Q: What does r²SCAN+rVV10 give for F2MgO6S2 (space group P-3, No. 147)?
A: The K0 is 23 GPa.

Q: What does r²SCAN+U give for Fe22Ni7O40 (space group C2, No. 5)?
A: The K0 is 190 GPa.

Task: estimate the r2SCAN meta-GGA result for Mn2S3Zn (space group Cmc21, No. 36).
Answer: K0 66 GPa

Task: estimate the DFT (PBEsol) result for Be6Fe5Zn2 (space group R-3m, No. 166).
Answer: K0 156 GPa

Q: What does r2SCAN meta-GGA give for CrFe9Mn6Ti6Zr2 (space group R-3m, No. 166)?
A: The K0 is 113 GPa.

Task: estimate the r2SCAN meta-GGA result for Na4O4Ru (space group I4/m, No. 87).
Answer: K0 54 GPa

Q: What does r²SCAN+U give for CuNi4O5 (space group C2/m, No. 12)?
A: The K0 is 201 GPa.

Task: estimate the r2SCAN meta-GGA result for AlCo3NiSi3 (space group P21, No. 4).
Answer: K0 222 GPa

Q: What does r2SCAN meta-GGA give for Ga8Mn4Sc (space group I4/mmm, No. 139)?
A: The K0 is 88 GPa.

Q: What does r2SCAN meta-GGA give for Au2CrNbV4 (space group P-4m2, No. 115)?
A: The K0 is 154 GPa.

Task: estimate the r2SCAN meta-GGA result for Fe4GeO8 (space group R3m, No. 160).
Answer: K0 171 GPa

Task: estimate the r2SCAN meta-GGA result for B6Y (space group Pm-3m, No. 221).
Answer: K0 180 GPa
As measured, B6Y (Pm-3m) has a bulk modulus of 165.9 GPa (cubic CaB6-type, 300 K, synchrotron X-ray diffraction in diamond anvil cell).

Task: estimate the r²SCAN+rVV10 result for Fr2KSb (space group P63/mmc, No. 194).
Answer: K0 12 GPa

Q: What does r²SCAN+rVV10 give for Bi3GeIn4Li (space group P-43m, No. 215)?
A: The K0 is 42 GPa.

Task: estimate the r²SCAN+U result for Fe3Mo2O11Rb (space group P321, No. 150).
Answer: K0 38 GPa

Task: estimate the r2SCAN meta-GGA result for Hf2N6WZr (space group Pmm2, No. 25).
Answer: K0 280 GPa